Computed values

Compound & Symmetry & System & Theory & Remark & Result & observed \\
\hline
In3Se2S & - & sheet & GGA-PBE & - & formation energy -0.5 eV/atom & - \\
CuAu-ordered In0.5Ga0.5P & - & Si atom occupying a P lattice site, 1 in 16 & GGA-PBEsol & - & substitution energy 1.6 eV & - \\
PbGeCSi & R3m & neutral C vacancy, 28-atom cell & r²SCAN & - & density of states within about 0.4 eV of the Fermi level 0.199 states/eV per atom & - \\
cubic gallium monophosphide & - & (110)-oriented surface, 11.6 Å film & HSE06@PBE & - & electron affinity 4.0 eV & electron affinity = 3.74 eV ((110) face, photoemission ionisation energy less the band gap) \\
m-gallium monotelluride & - & - & PBE+D3(BJ) & - & electron effective mass 0.13 m_e & - \\
ScAlO3 (scandium orthoaluminate) & R3c & (11-20)-oriented surface, 5.1 Å film & GGA-PBEsol & - & surface energy 1.5 J/m2 & - \\
ordered AlGaP0.5Sb0.5Bi & C2 & - & PET-MAD-S 1.6 (machine-learned potential) & - & formation energy -0.2 eV/atom & - \\
ordered InTe0.5Se0.5 & Cm & isolated sheet, 2 layers & r2SCAN+rVV10 & doubtful & electron affinity 4.3 eV & - \\